Within PBEsol, RhAg3Cu4 in P2/m (+1.6% biaxial strain in the (001) plane) is found to have a calculated bandgap of 0.00 eV.

Within HSE03, Hf4GaO8 in F-43m, No. 216 (-1.5% biaxial strain in the (001) plane, other dimensions held) is found to have a calculated bandgap of 0.00 eV.

HfSe2 in Pnma, No. 62 was studied in r²SCANh, where its calculated bandgap equals 0.98 eV. In experiments on HfSe2 (P-3m1), the band gap is 1.13 eV.

NaHgSe in C2/m, No. 12 (+2% uniaxial strain along [001]) was studied in HSE06, where its calculated bandgap equals 2.00 eV.

NaLa2TaO6 in P21/c (-0.5% biaxial strain in the (001) plane) was studied in PBEsol, where its calculated bandgap equals 4.09 eV.

Within PBEsol, V3NbFe2 in P4/mmm, No. 123 is found to have a calculated bandgap of 0.00 eV.

Within r²SCAN+D3(BJ), C40H60N2O6 in P-1 (at 4 GPa) (remark: doubtful: the cell isn't fully relaxed) is found to have a calculated bandgap of 1.25 eV. When C40H60N2O6 (P-1) is measured, the optical gap is 1.91 eV (film, optical absorption).

Within r²SCAN, Na3Mn2BiO6 in C2/m, No. 12 (at 15 GPa) is found to have a calculated bandgap of 1.16 eV.

Within HSE06, Pt10InPb in Pmmm, No. 47 is found to have a calculated bandgap of 0.00 eV.

Within HLE17, HfZrO4 in P4/nmm is found to have a calculated bandgap of 3.84 eV.

Al6NPAs4 in Pm, No. 6 was studied in LDA, where its calculated bandgap equals 0.00 eV.

Within LDA, InSnTe in R-3m, No. 166 (remark: doubtful: the k-points may have missed a band edge, or a crossing of bands) is found to have a calculated bandgap of 0.16 eV.